Simulation summary

LaPt, (110)-oriented film, roughly 13 Å in thickness, outermost La sites occupied by Sc by BLYP -> work function 3.38 eV
Ga₃InSSe₃ (space group Pm, monoclinic), ultrathin sheet, 1L by r2SCAN+D3(BJ) -> cleavage energy 0.29 J/m²
Ti12Hf3In (space group Imm2) by r²SCAN -> volume 18.5 Å³ per atom
HfSe₂Te₄Zr₂ (space group P1, triclinic), As-for-Te substitution (As(Te)) (site 1 of 4), substitution level 1/16 by PET-MAD-S 1.6 (machine-learned potential) (remark: doubtful: it includes the strain energy of another functional's geometry) -> substitution energy 0.92 eV
Cu₂GeO₄ (space group Fddd, orthorhombic), Mo-for-Ge substitution (Mo(Ge)), substitution level 1/4 by revPBE0 -> theoretical widest gap near the Fermi level 1.998 eV, theoretical gap between filled and empty levels 0.798 eV, net spin moment of the cell 0.000 μB, largest spin moment on one atom 0.735 μB
IN₂Sr₂ (space group P1̄, triclinic) by vdW-DF-cx -> density of states within about 0.4 eV of the Fermi level 0.417 states/eV per atom
Ir₂NiSc₃ (space group P3̄m1, trigonal), Pd-for-Ir substitution (Pd(Ir)) (site 2 of 3), substitution level 1/12 by r2SCAN+rVV10 -> substitution energy 0.30 eV
TaIr2 (space group I41/amd) by PBEsol -> density of states within about 0.4 eV of the Fermi level 0.507 states/eV per atom, shear modulus (Hill average) 158.1 GPa, Young's modulus (Hill average) 409.0 GPa, elastic constant C11 516.1 GPa, elastic constant C12 263.2 GPa, elastic constant C13 226.2 GPa
Ga₄Se₃Te (space group Pmn2₁, orthorhombic), Ge-for-Ga substitution (Ge(Ga)) (site 3 of 4), substitution level 1/16 by r2SCAN+rVV10 (remark: doubtful) -> net spin moment of the cell 0.339 μB, largest spin moment on one atom 0.064 μB
TaNb2 (space group Cmmm), neutral Ta-on-Nb antisite (next to 4 Nb and 4 Ta), 24-atom cell, Ta-rich by PBEsol -> defect formation energy -0.02 eV
Co₅Ir₃Rh (space group Imm2, orthorhombic) by MACE-MPA-0 (machine-learned potential) -> bulk modulus 248 GPa
Cr₂NiO₆Ti (space group R3, rhombohedral), Nb-for-Ti substitution (Nb(Ti)), substitution level 1/4 by r²SCAN -> lattice constant a 5.011 Å, lattice constant c 13.72 Å, mean distance from the doped site to its 6 nearest neighbours 2.018 Å, change in volume per atom 1.296 %
Ag₃Al (space group P4/mmm, tetragonal) by PBEsol -> density of states within about 0.4 eV of the Fermi level 0.263 states/eV per atom
L12 TiIr3 (space group Pm-3m), Pd substituting for Ir, 1 in 24 by r2SCAN+rVV10 (remark: doubtful: it includes the strain energy of another functional's geometry) -> substitution energy 0.36 eV
BrHSTl₂ (space group P2₁/m, monoclinic), (100) slab, 18.0 Å thick film by r2SCAN+rVV10+SOC -> ionization potential 5.12 eV
F₆MgMn₂ (space group R3̄, rhombohedral), (0001) slab, 5.1 Å thick film by HSE12 -> electron affinity 2.26 eV
MgHfTi2O7 (space group C2), neutral Ti vacancy, 33-atom cell, from the pure elements by PBEsol -> defect formation energy 16.06 eV
Mg₂SeTe (space group P3m1, trigonal), (112̄0) slab, 6.6 Å thick film by HSE06 -> theoretical smallest direct gap 3.458 eV
CuOSc₃ (space group Cmcm, orthorhombic) by HSE06 (remark: doubtful: it includes the strain energy of another functional's geometry) -> energy of formation -1.36 eV per atom
PbS₂SeSn₂ (space group Cmc2₁, orthorhombic) by r²SCAN -> theoretical smallest direct gap 1.000 eV
AlGa₂HfNiRu₂Ti₂ (space group Amm2, orthorhombic) by PET-OMat-S (machine-learned potential) -> volume 15.4 Å³ per atom
Al₅P₄Sb (space group R3m, rhombohedral), Se-for-P substitution (Se(P)) (site 1 of 4), substitution level 1/12 by PBEsol -> density of states within about 0.4 eV of the Fermi level 0.142 states/eV per atom
Pt₉ScTi₂ (space group P4/mmm, tetragonal) by PBEsol -> density of states within about 0.4 eV of the Fermi level 0.399 states/eV per atom
α-BMo by SevenNet-l3i5 (machine-learned potential) -> volume 10.5 Å³ per atom [observed: volume 10.23 Å³/atom (diffraction)]
Ca2ZnO3 (space group Immm), (001) surface, 14.5 Å film by HSE06 -> theoretical smallest direct gap 2.512 eV
InAl2GaBP5 (space group Cm) by PBE0 (remark: doubtful: it includes the strain energy of another functional's geometry) -> energy of mixing from InGa3BP5 and InAl3BP5 in the R3m structure 2.711 meV/atom
Pt₃Ti₅ (space group Cmmm, orthorhombic) by EAM (force field) -> bulk modulus 136 GPa
Li₂Sb (space group P31c, trigonal), Cd-for-Li substitution (Cd(Li)) (13-fold site), substitution level 1/36 by vdW-DF -> substitution energy 0.66 eV
Ba₆Pd₂Zn (space group P3̄1m, trigonal), (112̄0) slab, 15.7 Å thick film by PBEsol -> density of states within about 0.2 eV of the Fermi level 0.696 states/eV per atom
P₆Sc₅Y (space group C2/m, monoclinic), (010) slab, 11.3 Å thick film by HSE06 -> theoretical band gap 0.00 eV
Ag₂Nb₃ (space group I4/mmm, tetragonal), (110) slab, 9.5 Å thick film by WC -> density of states within about 0.2 eV of the Fermi level 0.700 states/eV per atom
Li2HgHF6 (space group C2/m) by vdW-DF2 -> density of states within about 0.4 eV of the Fermi level 0.229 states/eV per atom